DFT results

Sn₂GeSi [Ama2], point defect V_Ge⁰, 32 atoms per supercell | optPBE-vdW | density of states within about 0.4 eV of the Fermi level: 0.190 states/eV per atom
W₂STe₃ [Pm], two-dimensional structure, 1L | LDA (remark: doubtful) | ionization energy: 4.91 eV
NbTi₂C₂N [I4mm] | r²SCAN | density of states within about 0.2 eV of the Fermi level: 0.342 states/eV per atom
Y2ScAg [P4/mmm], Ta substituting for Sc, 1 in 8 | r²SCAN | density of states within about 0.4 eV of the Fermi level: 1.255 states/eV per atom
ZnAgMgSr [R3m] | WC | density of states within about 0.2 eV of the Fermi level: 0.515 states/eV per atom | mean Fermi velocity: 6.607 10⁵ m/s
In2O3 [Pbcn], (010) surface, 8.3 Å film | HSE06@PBE | ionization energy: 7.61 eV; vs experiment: In2O3 (Ia-3): ionisation energy 8.15 eV
Bi2AsTe [R-3m] | r²SCAN | density of states within about 0.4 eV of the Fermi level: 0.533 states/eV per atom
Mo₃TiZr₂N₆ [P312], point defect O_N, site fraction 1/18 | r2SCAN+D3(BJ)-ATM (remark: doubtful: the cells may differ in a second way, such as a distortion that only some of them made, so their differences needn't come from the stated change) | density of states within about 0.4 eV of the Fermi level: 0.313 states/eV per atom
ScSe₂, point defect Y_Sc in a sheet, site fraction 1/12 | r2SCAN+D3(BJ) | electron affinity: 4.34 eV
InPS₂Se₂ [C2] | GGA-PBEsol | bulk modulus: 20 GPa
SbAs₂Se₆ [C2/c], point defect Te_As, site fraction 1/8 | vdW-DF3-opt1 | density of states within about 0.4 eV of the Fermi level: 0.287 states/eV per atom
IrSbP [P21/c], (010) surface, 6.2 Å film | LDA (remark: doubtful: it includes the strain energy of another functional's geometry) | surface energy: 1.61 J/m²
Cu₃Ag₅(100) [I4mm], 3.9 Å thick | r2SCAN+SOC (remark: doubtful) | density of states within about 0.2 eV of the Fermi level: 0.265 states/eV per atom
Sc3PtNi2 [P4/mmm], (110) surface, 9.0 Å film | BEEF-vdW | density of states within about 0.2 eV of the Fermi level: 0.623 states/eV per atom
Sn₂Cu₂Mg₂Sr [R-3m], point defect In_Mg, site fraction 1/8 | SG4 (remark: doubtful: it includes the strain energy of another functional's geometry) | substitution energy: 0.49 eV
AlCoCl₆, point defect V_Co⁰ in a sheet, 32 atoms per supercell | HSE | calculated widest gap near the Fermi level: 2.622 eV | calculated gap between filled and empty levels: 0.282 eV | net spin moment of the cell: 3 μB | largest spin moment on one atom: 0.335 μB
Pt₃Sb₂(110) [Ibam], 11.1 Å thick | r2SCAN+D3(BJ) | surface energy: 1.79 J/m²
Ga₃In₃As₅Sb [Pmm2], point defect Bi_Sb, site fraction 1/4 | optPBE-vdW (remark: doubtful: it includes the strain energy of another functional's geometry) | substitution energy: 0.35 eV
IrRuMnGe(110) [F-43m], 6.3 Å thick | r²SCAN | mean distance to the nearest neighbour: 2.539 Å | distance between the film's outermost nuclei: 4.584 Å | shortest distance between two atoms: 2.443 Å
Al₂Pd [Fm-3m], point defect Pb_Pd, site fraction 1/16 | r²SCAN | lattice constant a: 5.942 Å | mean distance from the doped site to its 8 nearest neighbours: 2.831 Å | change in volume per atom: 2.069 %
MgBaO₂(100) [P4/nmm], 7.8 Å thick | GGA-PBEsol | calculated smallest direct gap: 2.909 eV
HfMnF₆ [Fm-3m], point defect Mn_Hf⁰, 32 atoms per supercell | r²SCAN | mean outward shift of the defect site's first shell of neighbours: -0.122 Å | largest shift of a host atom: 0.122 Å
In₂Y₆CO [Fm-3m], point defect N_O, site fraction 1/4 | MACE-MPA-0 (machine-learned potential) | substitution energy: 2.57 eV
MnRbCl₂Br [I4/mcm] | HSE | calculated widest gap near the Fermi level: 5.072 eV | calculated gap between filled and empty levels: 5.072 eV | largest spin moment on one atom: 4.578 μB
Al₂Fe₃ [Fdd2] | GGA-PBEsol | formation energy: -0.18 eV per atom
Al₄CuPd₂ [P4/mmm], point defect In_Al, site fraction 1/16 | GGA-PBEsol | substitution energy: 0.76 eV
InAu₅Mn [P4/mmm], point defect Mg_In, site fraction 1/4 | HSE | density of states within about 0.4 eV of the Fermi level: 0.291 states/eV per atom | spin polarisation near the Fermi level: -6.54 % | net spin moment of the cell: 19.08 μB | largest spin moment on one atom: 4.605 μB
Ba2La2NiTe2O12 [R-3], neutral La-on-Te antisite, 38-atom cell | DD-RSH-CAM | calculated widest gap near the Fermi level: 1.310 eV | calculated gap between filled and empty levels: 0.000 eV | net spin moment of the cell: 5 μB | largest spin moment on one atom: 1.857 μB
CaSr₂Ba₃(100) [Cmmm], 13.3 Å thick | optB88-vdW (remark: doubtful: it includes the strain energy of another functional's geometry) | surface energy: 0.38 J/m²
Cu₅Mg, (110) slab, parent-cubic {311} orientation, thickness of about 10 Å, with replacement of the outermost copper by gold | HSE | density of states within about 0.2 eV of the Fermi level: 0.225 states/eV per atom
Rh₂CuO₄ [Fd-3m] | HSE | largest spin moment on one atom: 0.736 μB; vs experiment: Rh2CuO4 (tetragonally distorted spinel, I41/amd): ordered moment 0.56 μB (powder, for Cu, 4 K, neutron scattering)
Al₂InAs₃ [Cc] | r2SCAN+D4 | hole mass (harmonic mean over directions): 0.223 m_e